Calculated properties

We ran HSE06@PBE on monoclinic InAl3O6 (#8) (in the GaAl3O6 lattice) and found that its calculated band gap is 4.6 eV.

When monoclinic SrCoPt3As6 (#15) is calculated with PBE, the largest spin moment on one atom is 0.000 μB.

We ran PBEsol on Cd5STe4 (R3m) (-0.8% uniaxial strain along [11-20]) (remark: doubtful: the gap is so narrow that the bands may be inverted) and found that its hole mass (harmonic mean over directions) is 0.108 m_e.

We ran PBEsol on GeBi2S2Te2 (I-4m2) (at 8 GPa) and found that its volume is 24 Å³/atom.

We ran EAM (force field) on tetragonal Fe2CoNi (#123) (remark: doubtful: it relaxed to a cell whose proportions differ from the given one's by over 8%) and found that its volume is 11 Å³/atom.

We ran PBE+D3(BJ) on WMoTe4 (Cm) (at 4 GPa) and found that its longest distance from Te to its first shell of neighbours is 2.707 Å and its change in volume is -6.504 %.

We ran MACE-MPA-0 (machine-learned potential) on orthorhombic InSbSe3 (#71) (remark: without LO-TO splitting) and found that its highest zone-center phonon is 153 cm-1.

As measured, unstrained GeBi2Te4 (R-3m) has a band gap of 0.18 eV. We ran rev-vdW-DF2 on rhombohedral GeBi2Te4 (#160) (in the GeIn2Te4 lattice) and found that its calculated smallest direct gap is 0.259 eV.

We ran PBEsol on tetragonal CoRuSi2 (#99) and found that its density is 7.468 g/cm³, its mean distance to the nearest neighbour is 2.319 Å, its lattice constant a is 3.051 Å, its lattice constant c is 5.165 Å and its mean distance from the Ru site to its 6 nearest neighbours is 2.459 Å.

When tetragonal Ni2Cu3 (#139) (+3% strain along the [110] axis, no transverse cell relaxation) is calculated with PBEsol, the mean distance to the nearest neighbour is 2.478 Å, the shortest distance from Cu to its first shell of neighbours is 2.476 Å and the longest distance from Cu to its first shell of neighbours is 2.569 Å.

When NbGe (Fm-3m) is calculated with LDA (remark: without LO-TO splitting), the highest zone-center phonon is 271 cm-1.

We ran RPBE on monoclinic Pt2Ni2SiGe3 (#6) (+3.6% strain along the [010] axis, no transverse cell relaxation) and found that its density of states within about 0.2 eV of the Fermi level is 0.351 states/eV per atom.

We ran PBE+U on K5Fe3O6 (I-42d) and found that its magnetic moment is 0.2 μB/atom.

When tetragonal Pt2Si (+1% [001] uniaxial strain) is calculated with CHGNet 0.3.0 (machine-learned potential) (remark: doubtful), the energy relative to the unstrained cell is 0.291 meV/atom and the uniaxial stress, positive in tension is 0.468 GPa.

In the lab, unstrained Re3B (Cmcm) shows a volume of 12.21 Å³/atom (diffraction). When orthorhombic Re3B (#63) (+2% [010] uniaxial strain) is calculated with PBE, the volume is 13 Å³/atom.

We ran LDA on tetragonal ScAg2 (#139) (remark: doubtful: it includes the strain energy of another functional's geometry) and found that its formation energy is -0.4 eV/atom.

We ran r2SCAN on orthorhombic CrTaO4 (#65) ((001) biaxial strain, ε = -3%) and found that its magnetic moment is 0.5 μB/atom.

We ran PBE on tetragonal MoW2 (#139) and found that its calculated band gap is 0.0 eV.

Experimentally, unstrained C (P63/mmc) has a volume of 8.82 Å³/atom (diffraction). When graphite (C) (#194) ((0001) biaxial strain, ε = +3%) is calculated with LDA, the volume is 9 Å³/atom.

When rhombohedral Ti4Co7Ge3Si3 (#160) is calculated with PET-OMat-S (machine-learned potential), the volume is 13 Å³/atom.

We ran PBEsol on FePtNi6 (Pmm2) (remark: doubtful: it includes the strain energy of another functional's geometry) and found that its formation energy is 0.0 eV/atom.

We ran r2SCAN on monoclinic ZrTi3Si2Ge2 (#6) ((010) biaxial strain, ε = -1.6%) and found that its lattice constant a is 5.062 Å, its lattice constant b is 3.722 Å, its lattice constant c is 7.159 Å, its density is 5.735 g/cm³, its mean distance to the nearest neighbour is 2.525 Å and its shortest distance from Zr to its first shell of neighbours is 2.617 Å.

We ran LDA on monoclinic CrMnP2S6 (#5) and found that its magnetic moment is 0.7 μB/atom.

We ran LDA on orthorhombic Ag3Cu3Pb2 (#25) and found that its formation energy is 0.2 eV/atom.